DFT results

Formula  Space group  System  Theory  Remark  Result  experimental value
yttrium monosulfide  -  thin (001)-oriented layer, about 11 Å thick, with La for the outermost Y  DFT-PBEsol  -  mean density of states in a window of roughly ±0.2 eV centred on E$_{F}$ 0.475 states/eV per atom  -
monoclinic RbNa$_{3}$Li$_{4}$O$_{4}$  Pm, monoclinic  -  DFT-PBEsol  -  K$_{0}$ 32 GPa  -
Si$_{3}$C  -  thin (11$\bar{2}$0)-oriented layer, about 8 Å thick, with Ge for the outermost Si  DFT (r2SCAN)  -  mean density of states in a window of roughly ±0.2 eV centred on E$_{F}$ 0.246 states/eV per atom  -
orthorhombic CdInAlO$_{4}$  Imma, orthorhombic  -  HSE06@PBE  -  computed E$_{g}$ 2.8 eV  -
antimony telluride  -  nanosheet  hybrid DFT (HSE06)  -  electron affinity (EA) 4.3 eV  -
FePt2Ni2  R-3m  -  MACE-MPA-0 (machine-learned potential)  -  minimum optical phonon frequency ω$_{min}$ at the Γ point (imaginary modes negative) 44.73 cm^-1  -
Nb2VCN2  I4/mmm  (001) surface, 20.0 Å film  DFT (r2SCAN)  doubtful  γ$_{surf}$ 0.6 J/m²  -
tetragonal VAu$_{4}$(110) slab  I4/m, tetragonal  4.6 Å film  DFT-PBE  -  mean distance to the closest neighbouring atom 2.747 angstrom; geometric slab thickness excluding atomic radii 3.417 angstrom; shortest interatomic distance 2.740 angstrom  -
rhombohedral InGaMgO$_{4}$(11$\bar{2}$0) slab  R3m, rhombohedral  8.3 Å film  PBE+D3  -  computed direct gap E$_{g}$,dir 1.950 eV  -
In2Bi  P63/mmc  (10-10) surface, 9.5 Å film  DFT (LDA)  doubtful: it includes the strain energy of another functional's geometry  γ$_{surf}$ 0.5 J/m²  -
Ta$_{2}$Pt$_{2}$S$_{6}$TeSe  -  nanosheet  DFT-PBEsol  doubtful  E$_{vac}$ − E$_{F}$ 5.0 eV  -
L12 PtFe$_{3}$(111) slab  Pm$\bar{3}$m, cubic  6.5 Å film  DFT-PBE  -  computed E$_{g}$ 0.0 eV  -
β-lead fluoride(111) slab  -  10.4 Å film  DFT (LDA)  -  electron affinity (EA) 3.0 eV  -
Nb2WMo  Cmmm  (010) surface, 4.5 Å film  WC  doubtful: it includes the strain energy of another functional's geometry  γ$_{surf}$ 2.8 J/m²  -
monoclinic BaC$_{2}$N$_{2}$S$_{2}$  C2/c, monoclinic  neutral vacancy on the carbon sublattice, 28-atom cell  HSE06@PBE  -  computed maximum gap around the Fermi energy 2.599 eV; computed energy separation between the highest filled and lowest empty states 2.599 eV; net μ$_{spin}$ per cell 2 μB; highest spin moment of any atom 0.388 μB  -
hexagonal thallium  P6$_{3}$/mmc, hexagonal  tin substitutional, under -1% of biaxial strain in the (0001) plane, 1 in 36  DFT-PBE  -  mean density of states in a window of roughly ±0.4 eV centred on E$_{F}$ 0.457 states/eV per atom  -
WMo$_{2}$  -  thin (001)-oriented layer, about 13 Å thick ({110} on the underlying cubic axes)  DFT (LDA)  -  computed E$_{g}$ 0.0 eV  -
rhombohedral InGaAsSb(11$\bar{2}$0) slab  R3m, rhombohedral  6.5 Å film  DFT-PBEsol  -  electron affinity (EA) 4.7 eV  -
hexagonal ordered Hf$_{0.5}$Zr$_{0.5}$(11$\bar{2}$0) slab  P$\bar{6}$m2, hexagonal  9.5 Å film  DFT-PBEsol  -  γ$_{surf}$ 1.9 J/m²  -
geversite (platinum diantimonide)  -  (111) face, 3.7 Å film  DFT-PBEsol  -  computed E$_{g}$ 0.0 eV  bulk PtSb2 (Pa-3): band gap 0.11 eV (10 K)
ScAlN2  P3m1  O substituting for N (next to 3 Al and 1 Sc), 1 in 18  DFT-PBEsol  doubtful  net μ$_{spin}$ per cell 0.481 μB; highest spin moment of any atom 0.060 μB  -
rhombohedral GST124  R3m, rhombohedral  silver atom occupying a germanium lattice site, 1 in 4  DFT-PBE  doubtful: it includes the strain energy of another functional's geometry  ΔE$_{sub}$ 0.3 eV  -
post-perovskite CaRhO$_{3}$  -  nitrogen atom occupying an oxygen lattice site (4-fold site), 8.33% N  DFT (r2SCAN)  -  mean density of states in a window of roughly ±0.4 eV centred on E$_{F}$ 0.354 states/eV per atom; near-E$_{F}$ spin polarization -31.60 %; net μ$_{spin}$ per cell 1.454 μB; highest spin moment of any atom 0.439 μB  -
Sc8AlGaN10  R-3m  -  SevenNet-l3i5+D3(BJ) (machine-learned potential)  -  ΔE$_{f}$ -1.8 eV atom⁻¹  -